## PtCuGa2 (I-4m2, No. 119)
HSE06 hybrid DFT results
C13: 101.9 GPa
C33: 231.1 GPa
C44: 46.83 GPa
isotropic Poisson ratio (VRH): 0.381
polycrystalline longitudinal sound velocity: 4.115 km/s
vt (polycrystal): 1.807 km/s

## Cs2NaCdF6 (Fm-3m, No. 225), under an applied pressure of 4 GPa
r2SCAN meta-GGA results
remark: without LO-TO splitting
maximum zone-center phonon frequency (no LO-TO splitting): 436 cm⁻¹

## AgCu2Ga (P4/mmm, No. 123), with the lattice vectors of RhCu2Ga
MACE-MPA-0 (machine-learned potential) results
lowest ω_opt(Γ) (< 0 if imaginary): 92.00 cm⁻¹

## Pt2Co3 (R-3m, No. 166)
DFT (PBEsol) results
ρ_calc: 14.90 g/cm^3
mean nearest-neighbour distance: 2.533 Å
lattice parameter a: 2.641 Å
c-axis length: 31.39 Å
average distance from the Co site to its 12 nearest neighbors: 2.600 Å

## Li4OBr2 (I4/mmm, No. 139)
PBEsol+D3 results
remark: without LO-TO splitting
maximum zone-center phonon frequency (no LO-TO splitting): 570 cm⁻¹

## PtVTe3S (P3m1, No. 156)
HSE06+D3(BJ) results
formation energy from the elements: -0.6 eV per atom

## ordered Hf0.25Zr0.75C (Pm-3m, No. 221), with the lattice vectors of HfNb3C4
r2SCAN meta-GGA results
electronic DOS in a window of about ±0.2 eV centered on the Fermi energy: 0.116 states/eV per atom

## Y8Si5C (I-4, No. 82)
PET-OMat-S (machine-learned potential) results
volume: 23 Å³/atom

## wurtzite indium arsenide (P63mc, No. 186), -1% uniaxial strain parallel to [11-20]
r2SCAN meta-GGA results
average transverse strain: 0.268 %

## fergusonite lanthanum niobate (C2/c, No. 15), +1.6% uniaxial strain parallel to [001]
HSE06 hybrid DFT results
calculated minimum direct band gap: 5.575 eV
measured: unstrained LaNbO4 (monoclinic fergusonite, C2/c): band gap = 4.35 eV (powder, UV-vis diffuse reflectance)

## Rb2SrCd2S4 (C2/m, No. 12), ε_biax = +1% in the (001) plane
HSE06 hybrid DFT results
calculated minimum direct band gap: 2.717 eV

## Au3Cu5 (Cmmm, No. 65), ε_biax = +2.4% in the (001) plane
HSE06 hybrid DFT results
lowest ω_opt(Γ) (< 0 if imaginary): 69.57 cm⁻¹

## ordered TaSi1.5Ge0.5C2 (R3m, No. 160), under an applied pressure of 6 GPa
r2SCAN meta-GGA results
volume: 13 Å³/atom

## ordered In0.8Ga0.2P (I-4, No. 82), -4.5% uniaxial strain parallel to [100]
DFT (PBEsol) results
volume: 24 Å³/atom

## RbSrCaO6I (R3, No. 146), under an applied pressure of 2.5 GPa
PBEsol0 results
calculated Eg: 5.7 eV

## InBPSb (R3m, No. 160), -1.5% uniaxial strain parallel to [0001]
r2SCAN meta-GGA results
strain-induced change in total energy: 2.826 meV/atom
applied uniaxial stress (σ > 0 for tension): -2.701 GPa

## La2LiZnSi2 (P-6m2, No. 187)
DFT (PBEsol) results
ρ(300 K): 82 uOhm cm

## CoNi2Ge3 (P4/mmm, No. 123)
LAK results
electronic DOS in a window of about ±0.2 eV centered on the Fermi energy: 0.328 states/eV per atom
spin polarisation in the vicinity of the Fermi level: 13.82 %
largest on-site spin moment: 1.212 Bohr magnetons

## Sc2GaP (Cmcm, No. 63)
r2SCAN meta-GGA results
volume: 19 Å³/atom

## ScKTe2 (P-421m, No. 113)
MS-B86bl results
calculated minimum direct band gap: 1.063 eV

## Ta2NbRu6Pt3 (C2/m, No. 12)
r2SCAN+SOC results
electronic DOS in a window of about ±0.4 eV centered on the Fermi energy: 0.691 states/eV per atom
mixing energy relative to NbRu2Pt and TaRu2Pt in the P4/mmm structure: -0.043 meV/atom

## MgBi4O8 (P-1, No. 2), ε_biax = +2% in the (001) plane
HSE06 hybrid DFT results
remark: without LO-TO splitting
maximum zone-center phonon frequency (no LO-TO splitting): 579 cm⁻¹

## NbRu3Si2 (P4/mmm)
TPSS results
formation energy from the elements: -0.6 eV per atom

## Ba2Pb2P2O (I4/mmm)
MACE-MPA-0 (machine-learned potential) results
formation energy from the elements: -0.9 eV per atom

## B2NP (Pmc21, No. 26)
GFN1-xTB (tight binding) results
remark: without LO-TO splitting
maximum zone-center phonon frequency (no LO-TO splitting): 922 cm⁻¹

## ordered Ti2Mo0.5W0.5Al3 (C2/m, No. 12), +1.6% uniaxial strain parallel to [010]
HSE06 hybrid DFT results
electronic DOS in a window of about ±0.4 eV centered on the Fermi energy: 0.467 states/eV per atom
strain-induced change in total energy: 2.037 meV/atom
applied uniaxial stress (σ > 0 for tension): 2.731 GPa

## Cu2CdSnS2Te2 (Fmm2, No. 42), under an applied pressure of 2 GPa
DFT-LDA results
remark: without LO-TO splitting
maximum zone-center phonon frequency (no LO-TO splitting): 302 cm⁻¹

## AgHg2GaS4 (I-42m, No. 121), ε_biax = +2% in the (001) plane
DFT (PBEsol) results
remark: without LO-TO splitting
maximum zone-center phonon frequency (no LO-TO splitting): 326 cm⁻¹

## Pt2PdGe (Fmmm, No. 69)
r2SCAN meta-GGA results
volume: 15 Å³/atom

## CsRbOsO2F4 (Cm, No. 8)
SevenNet-l3i5 (machine-learned potential) results
bulk modulus K: 17 GPa

## TiRh5 (Cmmm, No. 65)
BEEF-vdW results
electronic DOS in a window of about ±0.2 eV centered on the Fermi energy: 1.143 states/eV per atom

## CaF2-type platinum dialuminide, -2.4% uniaxial strain parallel to [111]
DFT (PBEsol) results
volume: 17 Å³/atom
measured: unstrained PtAl2 (Fm-3m): volume = 17.20 Å³/atom (diffraction)